r2SCAN gives ZnCu<sub>2</sub>MgSr (Imm2) a formation energy of -0.05 eV per atom.

r2SCAN predicts that IrSr<sub>2</sub>Li<sub>3</sub>O<sub>6</sub> (P-1) has a formation energy of -2.03 eV per atom.

r2SCAN predicts that Hf<sub>2</sub>MgSc<sub>9</sub> (P4/mmm) has a formation energy of 0.08 eV per atom.

r²SCAN+rVV10 predicts that Mo<sub>2</sub>NbTe<sub>4</sub>Se<sub>2</sub> (R3m) has a formation energy of -0.54 eV per atom.

r2SCAN gives OsRuAcSi<sub>2</sub> (I-4m2) a formation energy of -0.80 eV per atom.

r2SCAN predicts that Pd<sub>3</sub>RhMn<sub>4</sub> (Pmmm) has a formation energy of -0.52 eV per atom.

r2SCAN gives ZrHf<sub>2</sub>O (Pnna) a formation energy of -1.47 eV per atom.

r2SCAN gives Hf2Ta2AlC3 (P63/mmc) a formation energy of -0.84 eV per atom.

r2SCAN predicts that TiCaN<sub>2</sub> (R-3m) has a formation energy of -1.60 eV per atom.

r2SCAN predicts that Au<sub>3</sub>PdLa<sub>2</sub>Si<sub>4</sub> (P-4m2) has a formation energy of -0.73 eV per atom.

r2SCAN gives B6Ho2Ru (#55) a formation energy of -0.78 eV per atom.

r²SCAN+rVV10 predicts that cotunnite-type BaBr<sub>2</sub> has a formation energy of -2.56 eV per atom. In the lab, BaBr2 (Pnma) shows a formation enthalpy of -757.2 kJ/mol (quoted from a thermochemical compilation).